First-principles data

rock salt OSr (Fm-3m), at 12 GPa by PBEsol (remark: without LO-TO splitting) → highest-frequency Γ mode without LO–TO splitting 268 1/cm [experimental value: OSr (Fm-3m) at ambient pressure: highest zone-centre phonon 227 cm⁻¹ (infrared dielectric response)]
CHfNTi (P3m1) by PBEsol (remark: without LO-TO splitting) → highest-frequency Γ mode without LO–TO splitting 720 1/cm
CdSc2Se4 (I-4) by PET-OMAD-S (machine-learned potential) (remark: without LO-TO splitting) → highest-frequency Γ mode without LO–TO splitting 286 1/cm
AgRu2Ti (I-4m2) by PET-OMat-S (machine-learned potential) (remark: without LO-TO splitting) → highest-frequency Γ mode without LO–TO splitting 213 1/cm
MgO (Fm-3m) by LDA (remark: without LO-TO splitting) → highest-frequency Γ mode without LO–TO splitting 409 1/cm [experimental value: highest zone-centre phonon 396 cm⁻¹ (rocksalt, single crystal, 300 K, infrared spectroscopic ellipsometry)]
AgBaFTe (P4/nmm) by PBEsol (remark: without LO-TO splitting) → highest-frequency Γ mode without LO–TO splitting 238 1/cm
Ir2TaTi (P4/mmm) by PET-OMat-S (machine-learned potential) (remark: without LO-TO splitting) → highest-frequency Γ mode without LO–TO splitting 285 1/cm
InLu2N3 (P-3m1) by PBEsol (remark: without LO-TO splitting) → highest-frequency Γ mode without LO–TO splitting 579 1/cm
B2GaN2P (I-4m2) by MACE-MPA-0 (machine-learned potential) (remark: without LO-TO splitting) → highest-frequency Γ mode without LO–TO splitting 700 1/cm
zinc-blende AlAs (F-43m), -1.2% uniaxial strain along [110] by PBEsol (remark: without LO-TO splitting) → highest-frequency Γ mode without LO–TO splitting 358 1/cm [experimental value: unstrained AlAs (zinc blende, F-43m): highest zone-centre phonon 363 cm⁻¹ (Raman)]
Pt2CuAl (P4/mmm) by r²SCAN (remark: without LO-TO splitting) → highest-frequency Γ mode without LO–TO splitting 255 1/cm
PtSiZr (Pnma) by PBEsol (remark: without LO-TO splitting) → highest-frequency Γ mode without LO–TO splitting 388 1/cm
AlBN2 (R3m) by PET-OMAD-S (machine-learned potential) (remark: without LO-TO splitting) → highest-frequency Γ mode without LO–TO splitting 1022 1/cm
wurtzite AsB (P6_3mc) by PBEsol (remark: without LO-TO splitting) → highest-frequency Γ mode without LO–TO splitting 702 1/cm [experimental value: AsB (zinc blende, F-43m): highest zone-centre phonon 697.7 cm⁻¹ (single crystal, Raman spectroscopy)]
rock-salt NbC (Fm-3m), at 4 GPa by MEAM (force field) (remark: without LO-TO splitting) → highest-frequency Γ mode without LO–TO splitting 533 1/cm [experimental value: NbC (Fm-3m) at ambient pressure: zone-centre TO phonon 17 THz, or 567 cm⁻¹ (zone-centre optical mode, TO and LO not distinguished)]
HfNiSi (F-43m) by PBEsol (remark: without LO-TO splitting) → highest-frequency Γ mode without LO–TO splitting 311 1/cm
AgMo (Pmma) by PET-OMAD-S (machine-learned potential) (remark: without LO-TO splitting) → highest-frequency Γ mode without LO–TO splitting 220 1/cm
AlMoTiW (F-43m) by PBEsol (remark: without LO-TO splitting) → highest-frequency Γ mode without LO–TO splitting 337 1/cm
Mo2N3Ta (P-62m) by MACE-MPA-0 (machine-learned potential) (remark: without LO-TO splitting) → highest-frequency Γ mode without LO–TO splitting 586 1/cm
NaCl-type CsH by PET-OMAD-S (machine-learned potential) (remark: without LO-TO splitting) → highest-frequency Γ mode without LO–TO splitting 388 1/cm
sphalerite SeZn, +2.4% biaxial strain in the (001) plane, other dimensions held by PBEsol (remark: without LO-TO splitting) → highest-frequency Γ mode without LO–TO splitting 192 1/cm [experimental value: unstrained SeZn (zincblende, F-43m): highest zone-centre phonon 207 cm⁻¹ (Raman scattering)]
B3 BeSe, at 5 GPa by PBEsol (remark: without LO-TO splitting) → highest-frequency Γ mode without LO–TO splitting 551 1/cm [experimental value: BeSe (F-43m): highest zone-centre phonon 501 cm⁻¹ (film, Raman scattering)]
Al2InN4Sc (R-3m), on the lattice of YScAl2N4 by PET-MAD-S 1.6 (machine-learned potential) (remark: without LO-TO splitting) → highest-frequency Γ mode without LO–TO splitting 718 1/cm
C2SiTa (P-4m2) by PBEsol (remark: without LO-TO splitting) → highest-frequency Γ mode without LO–TO splitting 725 1/cm
cubic F2Sr (Fm-3m) by PBEsol (remark: without LO-TO splitting) → highest-frequency Γ mode without LO–TO splitting 284 1/cm [experimental value: highest zone-centre phonon 383 cm⁻¹ (fluorite, 300 K)]
AgBiCl6Cs2 double perovskite by PBEsol (remark: without LO-TO splitting) → highest-frequency Γ mode without LO–TO splitting 274 1/cm [experimental value: highest zone-centre phonon 280 cm⁻¹ (single crystal, Raman spectroscopy at 532 nm)]
C2Ca (I4/mmm), +2.4% biaxial strain in the (100) plane, other dimensions held by PBEsol (remark: without LO-TO splitting) → highest-frequency Γ mode without LO–TO splitting 1856 1/cm [experimental value: unstrained C2Ca (I4/mmm): highest zone-centre phonon 1858 cm⁻¹ (Raman)]
C2HfNb (R-3m) by SevenNet-0 (machine-learned potential) (remark: without LO-TO splitting) → highest-frequency Γ mode without LO–TO splitting 640 1/cm
TeZn (F-43m), -0.8% biaxial strain in the (001) plane by SevenNet-l3i5 (machine-learned potential) (remark: without LO-TO splitting) → highest-frequency Γ mode without LO–TO splitting 171 1/cm [experimental value: unstrained TeZn (zinc blende, F-43m): highest zone-centre phonon 177 cm⁻¹ (single crystal, 300 K, off-resonance Raman)]
B2SiTa (R-3m) by PBEsol (remark: without LO-TO splitting) → highest-frequency Γ mode without LO–TO splitting 602 1/cm
Al6WZr (P4/mmm) by EAM (force field) (remark: doubtful: it relaxed to a cell whose proportions differ from the given one's by over 8%; without LO-TO splitting) → highest-frequency Γ mode without LO–TO splitting 271 1/cm
NiSi2 (Fm-3m), +3% shear strain between [001] and [110] by PBEsol (remark: without LO-TO splitting) → highest-frequency Γ mode without LO–TO splitting 341 1/cm